Computed values

When a (101)-oriented surface of indium monotelluride (InTe) (I4/mcm) (thickness t = 5.4 Å) is calculated with HSEsol, the calculated band-gap energy is 0.98 eV. When bulk InTe (I4/mcm) is measured, the band gap is 0.22 eV (polycrystal, optical absorption).